Cd2SeTe (space group P3m1), +0.8% biaxial strain in the (0001) plane; PBE+D3; V/N 32.4 Å^3/atom
ZnSnO2 (space group P3m1), at 12 gigapascals; PET-OMat-S (machine-learned potential); V/N 13.6 Å^3/atom
MgNbSc2 (space group Pmm2), at 8 GPa; PET-OMat-S (machine-learned potential); V/N 19.6 Å^3/atom
ThCr2Si2-type Ru2BaAs2; DFT-PBE; V/N 21.7 Å^3/atom
Th2N2Te (space group I4/mmm); DFT-r2SCAN; V/N 22.2 Å^3/atom [lab value: volume = 21.81 Å³/atom (diffraction)]
LiCo2AlO4 (space group C2/m); DFT-PBEsol; V/N 8.4 Å^3/atom
TiAl2CaO6 (space group P4/mmm); rigid-ion Morse (force field); V/N 10.0 Å^3/atom
FeMn (space group P4/mmm); DFT-PBEsol (remark: doubtful); V/N 10.1 Å^3/atom
geikielite (MgTiO3) (space group R-3); PET-OMAD-S (machine-learned potential); V/N 10.2 Å^3/atom [lab value: volume = 10.25 Å³/atom (diffraction)]
ZnNiAg (space group P-62m); DFT-PBEsol; V/N 13.9 Å^3/atom
ZrN (space group P6_3/mmc); SCAN; V/N 12.0 Å^3/atom [lab value: ZrN (Fm-3m): volume = 11.99 Å³/atom (diffraction)]
PtW (space group P4/mmm), -3% [110] uniaxial strain; optB88-vdW; V/N 15.5 Å^3/atom
PbSi2C2Sn (space group P3m1); rev-vdW-DF2; V/N 16.9 Å^3/atom
Hg5S4Se (space group Immm); DFT-PBE; V/N 22.2 Å^3/atom
SnSb7 (space group R3m); MACE-MPA-0 (machine-learned potential); V/N 32.3 Å^3/atom
VNbO5 (space group Cm); WC; V/N 13.0 Å^3/atom